tetragonal TaNbFe4Pt2 in P4/mmm, FM ordering; DFT (PBEsol); volume per atom: 13.3 Å3/atom
hexagonal Sc3TiC2 in P6_3/mmc, pressure: 6 GPa; DFT (PBEsol); volume per atom: 15.0 Å3/atom
hexagonal ZrAu2Al in P6_3/mmc, biaxially strained by -1.6% in the (0001) plane; SOGGA; volume per atom: 17.6 Å3/atom
tetragonal MgHgGe2P4 in I-4, under uniaxial strain of -2.4% in the [001] direction; TM; volume per atom: 21.7 Å3/atom
triclinic HfTa2AlC4 in P1; PET-MAD-S 1.6 (machine-learned potential); volume per atom: 11.1 Å3/atom
tetragonal strontium dioxide in I4/mmm, under uniaxial strain of -1% in the [100] direction; HSE06 hybrid DFT; volume per atom: 13.9 Å3/atom [observed: unstrained SrO2 (I4/mmm): volume 13.76 Å³/atom (diffraction)]
orthorhombic Ba2Sc2O5 in Pbam, pressure: 6 GPa; rigid-ion Morse (force field); volume per atom: 14.9 Å3/atom
orthorhombic SrLaCuS3 in Cmcm; DFT (PBEsol); volume per atom: 22.9 Å3/atom